Computed values

formula & symmetry & lab value & method & V$_{AFQMC}$ [Å³ per atom] & volume correction ΔV/V from AFQMC [%] & auxiliary-field QMC bulk modulus B [GPa] \\
\hline
ZnTe & F-43m & volume 28.22 Å³/atom (diffraction), bulk modulus 52 GPa & AFQMC on the volume (with the RPA's size correction) & 28.49 & -0.3 & 50 \\